- AuRb3Sn4(100) surface (Pmmn), t_film = 7.1 Å: HISS calculated lowest direct band-gap energy E_dir 1.468 eV
- AgCaLaTe3(010) surface (P2_1/m), t_film = 6.5 Å: HSE06 calculated lowest direct band-gap energy E_dir 1.336 eV
- MgS(10-10) surface (P6_3mc), t_film = 3.5 Å: r2SCAN+D3(BJ) calculated lowest direct band-gap energy E_dir 1.585 eV
- CoPTe(010) surface (Pca2_1), t_film = 17.4 Å: PBEsol (remark: doubtful: the k-points may have missed a band edge, or a crossing of bands) calculated lowest direct band-gap energy E_dir 0.447 eV
- AgInSeTe(010) surface (Cc), t_film = 8.8 Å: sX-LDA calculated lowest direct band-gap energy E_dir 1.542 eV
- Al3As2P(100) surface (C2), t_film = 17.8 Å: HISS calculated lowest direct band-gap energy E_dir 1.948 eV
- AlHSiSr (P3m1): evGW0@r2SCAN calculated lowest direct band-gap energy E_dir 1.901 eV
- Rb2SnTe4Zn2(010) surface (C2/m), t_film = 4.4 Å: r2SCAN calculated lowest direct band-gap energy E_dir 1.781 eV
- InKS(001) surface (Cmcm), t_film = 12.0 Å: HSE06 calculated lowest direct band-gap energy E_dir 1.433 eV
- BiNa3O4(010) surface (P2/c), t_film = 13.4 Å: HSE06@PBE calculated lowest direct band-gap energy E_dir 2.548 eV; vs lab value: bulk BiNa3O4 (monoclinic, P2/c): band gap 2.61 eV (powder)
- AlCuIrNb (F-43m): N12-SX calculated lowest direct band-gap energy E_dir 1.701 eV
- Ra2Sn (Fm-3m), (111) surface, 9.8 Å film: HSE06 calculated lowest direct band-gap energy E_dir 0.791 eV
- Be3ZnCd2Se3Te3 (P31m), (10-10) surface, 12.2 Å film: PBEsol+D3(BJ) calculated lowest direct band-gap energy E_dir 1.758 eV
- Br4HgPb2(110) surface (C2/m), t_film = 12.7 Å: HSE06 calculated lowest direct band-gap energy E_dir 2.557 eV
- GeI2 (R-3m), sheet, 3-layer: r2SCAN calculated lowest direct band-gap energy E_dir 2.388 eV; vs lab value: bulk GeI2 (P-3m1): band gap 2.59 eV (optical measurement)
- Ga3In3Se4Te2 (Cm), sheet, 1 monolayer: HSE06@PBE calculated lowest direct band-gap energy E_dir 2.006 eV
- CsYbS2 (R-3m): HSE06 (remark: 4f levels left out) calculated lowest direct band-gap energy E_dir 3.752 eV
- Ga3InP3Sb(11-20) surface (P3m1), t_film = 8.1 Å: HSE06 calculated lowest direct band-gap energy E_dir 2.028 eV
- Cu2MgSe4Si(100) surface (I-42m), t_film = 14.2 Å: GAM calculated lowest direct band-gap energy E_dir 1.235 eV
- O7Sr2V2, (110) film, about 12 Å thick, orientation given in the ordered crystal's axes, with sulfur in place of the outermost oxygen: HISS calculated lowest direct band-gap energy E_dir 4.045 eV
- GeSe3Sn (P2_1/c): rVV10 calculated lowest direct band-gap energy E_dir 0.860 eV
- Hf4SSe6Te (Cm), sheet, 2-layer: r2SCAN+D3(BJ)-ATM calculated lowest direct band-gap energy E_dir 0.570 eV
- Cl6In2Zr(001) surface (C2/m), t_film = 22.9 Å: r2SCAN (remark: doubtful: the cell may not be fully relaxed) calculated lowest direct band-gap energy E_dir 3.074 eV
- BaBr2HgO2Pb(010) surface (Cm), t_film = 4.1 Å: HISS+SOC calculated lowest direct band-gap energy E_dir 4.529 eV